DFT results

DFT (LDA) run on ZrCo6Ge3Si3 [P-6m2], +1.6% biaxial strain in the (0001) plane (remark: doubtful: the average over energy may be far from the value at the Fermi level itself, and can even change the other way) finished: mean density of states in a window of roughly ±0.4 eV centred on E_F = 0.709 states/eV per atom
DFT-PBE run on Co2FeSi [Fm-3m] finished: largest local magnetic moment (spin contribution) = 2.780 μ_B, ν_VRH = 0.329, longitudinal wave speed c_L in a polycrystal = 6.381 km s⁻¹, polycrystalline shear wave velocity = 3.225 km s⁻¹, Θ_D (elastic) = 482.6 K; vs measured: ordered moment = 2.6 μB (L2_1 full Heusler, for Fe, 300 K, XMCD at L2)
B3PW91 run on ordered Sn0.5Ge0.5 [P6_3mc] finished: calculated bandgap energy = 0.4 eV
DFT-r2SCAN run on Pb2HgS2Se [P3m1] finished: calculated smallest direct gap = 0.796 eV
DFT-r2SCAN run on TaWAs2 [Pmm2], -3.6% biaxial strain in the (100) plane, other dimensions held finished: lowest optical phonon frequency at Γ (imaginary shown as negative) = 76.91 cm⁻¹
DFT-PBEsol run on ordered Cd0.25Hg0.25Zn0.5S [P1], P1 atomic arrangement with 54% mixed pairs finished: average volume per atom = 22 Å³ per atom
DFT-PBE run on NbSbO5 [Cc] finished: m_e* = 0.78 m_0
DFT-PBE run on GeSb2P2I2 [R3m] finished: theoretical density = 5.434 g/cm³, nearest-neighbor distance averaged over all atoms = 2.833 Å, unit-cell edge length a = 3.838 Å, c lattice constant = 45.40 Å, average nearest-neighbor distance at the 3-coordinate Ge site = 2.465 Å
PET-OMAD-S (machine-learned potential) run on GeSb2SeTe3, sheet, +1% biaxial strain in its plane finished: lowest optical phonon frequency at Γ (imaginary shown as negative) = 37.68 cm⁻¹
AM05 run on ordered ZnS0.5Se0.5 [P3m1], +3% (0001) biaxial strain finished: m_e* = 0.13 m_0
DFT-PBEsol run on ScNiZn [Cmcm] finished: theoretical density = 6.258 g/cm³, nearest-neighbor distance averaged over all atoms = 2.540 Å, unit-cell edge length a = 4.019 Å, length of lattice vector b = 8.826 Å, c lattice constant = 5.058 Å, average nearest-neighbor distance at the 11-coordinate Ni site = 2.678 Å
DFT-PBE run on ordered Ga0.5Al0.5P [R3m] finished: G_Hill = 48.92 GPa, E_Hill = 121.9 GPa, single-crystal elastic constant C11 = 153.8 GPa, single-crystal elastic constant C12 = 47.57 GPa, single-crystal elastic constant C13 = 38.14 GPa
PET-OMAD-S (machine-learned potential) run on Ti2NbTa2Si5 [R3m] finished: lowest optical phonon frequency at Γ (imaginary shown as negative) = 76.58 cm⁻¹
WC run on Fe2Ni3 [P-3m1] finished: magnetization M = 1.4 μB per atom; vs measured: Fe0.4Ni0.6 (alloy, Fm-3m): saturation moment per atom = 1.5 μB (magnetisation)
PET-OMat-S (machine-learned potential) run on FeCoB2 [P21/m], +3% uniaxial strain along [100] finished: average volume per atom = 8 Å³ per atom
DFT-PBEsol run on MnCo2NiB4 [Pm] finished: average nearest-neighbor distance at the 7-coordinate Mn site = 2.112 Å
MACE-MPA-0 (machine-learned potential) run on rhombohedral BTO finished: total energy with respect to the Amm2 structure = -0.92 meV per atom
PET-MAD-S 1.6+D3(BJ) (machine-learned potential) run on PbSi2C3 [Imm2], +2.4% uniaxial deformation along [010], cell otherwise fixed finished: E(ε) − E(0) = 8.712 meV per atom, longitudinal stress in uniaxial tension (+) or compression (−) = 9.080 GPa
DFT-PBEsol run on TaWNi6 [P-6m2] finished: mean density of states in a window of roughly ±0.2 eV centred on E_F = 0.586 states/eV per atom
rev-vdW-DF2 run on CaF2-type cobalt disilicide, +1.6% (001) biaxial strain finished: average volume per atom = 13 Å³ per atom; vs measured: unstrained CoSi2 (Fm-3m): volume = 12.87 Å³/atom (diffraction)
DFT-PBEsol run on Cu2Co2N [P4/mmm] finished: average volume per atom = 10 Å³ per atom
DFT (LDA) run on TiNb4Ru5 [P4/mmm], shear strain of +1.8% between the [001] and [100] directions finished: mean density of states in a window of roughly ±0.2 eV centred on E_F = 0.995 states/eV per atom, E(ε) − E(0) = 0.966 meV per atom, shear stress τ = 1.172 GPa
PET-OMat-S (machine-learned potential) run on TiW3CN3 [P3m1] (remark: without LO-TO splitting) finished: highest Γ-point phonon frequency = 701 cm⁻¹
SevenNet-0 (machine-learned potential) run on strontium nitride iodide (Sr2NI) [R-3m] (remark: without LO-TO splitting) finished: highest Γ-point phonon frequency = 328 cm⁻¹